DFT results

Q: What does LDA give for rhombohedral Au1 Pt1 (No. 166)?
A: The computed band gap is 0.00 eV.
In experiments on Au0.5Pt0.5 (alloy), the band gap is 0 eV (metallic, no gap).

Q: What does PBEsol give for Ta5WCo4 (P4/mmm)?
A: The lowest zone-center optical phonon frequency (negative if imaginary) is 33.90 cm⁻¹.

Task: estimate the HSE06 result for orthorhombic In1 K1 S2 (No. 33).
Answer: computed band gap 3.15 eV

Task: estimate the r2SCAN result for monoclinic ordered Cd₀.₆Hg₀.₄Se₀.₄Te₀.₆ (No. 8).
Answer: unit-cell parameter a 7.852 angstrom, lattice constant b 4.533 angstrom, lattice constant c 18.64 angstrom, calculated density 6.468 g cm⁻³, nearest-neighbor distance averaged over all atoms 2.744 angstrom and angle between the a and c axes of the conventional cell 98.08 °

Q: What does r²SCAN+D3(BJ) give for monoclinic Al2 S4 Te1 (No. 12)?
A: The volume is 23.2 Å³/atom.

Task: estimate the HSE06 result for Ba2LuRuO6 (Fm-3m) (started as R-3) (remark: not the ground state).
Answer: calculated density 7.566 g cm⁻³, nearest-neighbor distance averaged over all atoms 2.168 angstrom, unit-cell parameter a 8.280 angstrom and minimum pair distance r_min around Ru sites 1.947 angstrom
In the lab, it shows a = 8.272 Å (diffraction).

Task: estimate the r2SCAN result for 8H-SiC (No. 186) (-1.6% equibiaxial strain in (112̄0)).
Answer: harmonic average of the effective mass of holes over crystal directions 0.572 m₀, elastic strain energy 9.801 meV atom⁻¹ and ⟨σ∥⟩ (tension positive) -9.591 GPa
In experiments on unstrained SiC (4H, P63mc), the hole mass is 1 m_e (density-of-states).

Task: estimate the r2SCAN result for monoclinic I4 Li2 Mg1 (No. 10).
Answer: computed band gap 3.03 eV

Task: estimate the PET-MAD-S 1.6 (machine-learned potential) result for trigonal ordered Ga₀.₅Al₁.₅NP (No. 156).
Answer: ΔHf -0.64 eV atom⁻¹

Task: estimate the r2SCAN result for monoclinic Hf2 O1 Zr1 (No. 9).
Answer: volume 17.4 Å³/atom

Q: What does mBEEF give for SrOsFeO6 (P-31m) (remark: not the ground state)?
A: The computed band gap is 0.00 eV.

Q: What does r2SCAN give for monoclinic Mg5 Sr1 Te6 (No. 12)?
A: The calculated density is 4.785 g cm⁻³, the nearest-neighbor distance averaged over all atoms is 2.934 angstrom, the unit-cell parameter a is 7.454 angstrom, the lattice constant b is 12.93 angstrom, the lattice constant c is 7.444 angstrom and the angle between the a and c axes of the conventional cell is 109.5 °.

Q: What does HSE06 give for cubic Ga3 Ti1 (No. 221)?
A: The computed band gap is 0.00 eV.
In the lab, Ga3 Ti1 (tetragonal, I4/mmm) shows a band gap of 0 eV (a metal, no gap).

Q: What does rev-vdW-DF2 give for C32H30O8S2 (P-1) (at 2 GPa) (remark: doubtful)?
A: The harmonic average of the effective mass of holes over crystal directions is 6.057 m₀.

Q: What does rev-vdW-DF2 give for a sheet of S2 Sn1?
A: The electron affinity is 5.43 eV.

Task: estimate the PBEsol result for cubic Mg2 O1 Sc6 (No. 225) (-1.5% equibiaxial strain in (110)).
Answer: density of states N(E) averaged over approximately EF ± 0.2 eV 1.064 states/eV per atom, elastic strain energy 4.359 meV atom⁻¹ and ⟨σ∥⟩ (tension positive) -2.358 GPa

Task: estimate the r2SCAN result for KRbSn2O3 (R-3m).
Answer: threshold energy for strong absorption (10 per micrometer) 2.738 eV, reflectance at 589 nm 16.16 %, real part of the complex refractive index at 589 nm 2.307, imaginary part of the refractive index at 589 nm 0.265, real part of the complex refractive index at 193 nm 1.420 and imaginary part of the refractive index at 193 nm 0.740

Task: estimate the rev-vdW-DF2 result for trigonal S2 Se4 Zr3 (No. 156).
Answer: ΔHf -1.48 eV atom⁻¹

Q: What does SevenNet-l3i5 (machine-learned potential) give for orthorhombic ordered MgS₀.₅Te₀.₅ (No. 43)?
A: The volume is 28.2 Å³/atom.

Q: What does MEAM (force field) give for rhombohedral Fe1 Mn1 (No. 166) (remark: not the ground state)?
A: The volume is 12.1 Å³/atom.

Q: What does r2SCAN give for rhombohedral N3 O6 Tl1 Zn1 (No. 146) (fixed CdTlN₃O₆ cell) (remark: doubtful)?
A: The harmonic average of the effective mass of holes over crystal directions is 1.620 m₀.

Task: estimate the HSE06 result for SrIrO3 (Imma).
Answer: computed band gap 0.00 eV
Experiment gives SrIrO3 (Pnma) a band gap of 0 eV (a metal, no gap).

Q: What does r2SCAN give for Ga4AlP2As3 (Imm2) (+2.4% biaxial strain in the (010) plane, other dimensions held)?
A: The nearest-neighbor distance averaged over all atoms is 2.443 angstrom, the shortest Ga–neighbor distance in the first coordination shell is 2.410 angstrom and the maximum distance from Ga to its first-shell neighbors is 2.490 angstrom.

Task: estimate the HSE06 result for rhombohedral Ca1 O8 Rb2 Se2 (No. 166) (fixed Rb₂PbSe₂O₈ cell).
Answer: computed minimum direct band gap 5.873 eV, arithmetic mean of the Voigt and Reuss shear moduli 14.22 GPa, VRH Young's modulus 36.47 GPa, C11 55.11 GPa, C12 27.38 GPa and C13 11.54 GPa

Q: What does LDA give for trigonal Ir3 Ru3 Ti2 (No. 164)?
A: The density of states N(E) averaged over approximately EF ± 0.4 eV is 1.000 states/eV per atom.

Task: estimate the r2SCAN result for orthorhombic Cd1 Cu2 Hf1 Se4 (No. 39).
Answer: harmonic average of the effective mass of holes over crystal directions 0.283 m₀ and total-energy difference E − E(ordered I4̄2m) 75.52 meV atom⁻¹

Q: What does TPSS give for BaCaRu2O6 (P3m1) (remark: doubtful: it includes the strain energy of another functional's geometry)?
A: The ΔHf is -1.77 eV atom⁻¹.

Task: estimate the PBEsol result for Cu3AuS2 (R32) (+1.5% uniaxial strain along [0001]).
Answer: harmonic average of the effective mass of holes over crystal directions 1.312 m₀, elastic strain energy 0.756 meV atom⁻¹ and longitudinal stress in uniaxial tension (+) or compression (−) 0.994 GPa

Task: estimate the PBEsol result for trigonal Cl6 Cr1 Mg1 Rb1 (No. 149) (fixed RbMgCrBr₆ cell).
Answer: net magnetization 0.33 μB per atom

Task: estimate the r²SCAN+rVV10 result for orthorhombic Al2 As3 B5 N4 (No. 44).
Answer: ΔHf -0.28 eV atom⁻¹

Q: What does r²SCAN+SOC give for monoclinic C4 Mo1 Nb2 Ta1 (No. 8)?
A: The density of states N(E) averaged over approximately EF ± 0.2 eV is 0.265 states/eV per atom.

Q: What does B1WC give for tetragonal B1 Ga1 N2 (No. 115) (+1% axial strain in the [110] direction)?
A: The computed band gap is 4.26 eV.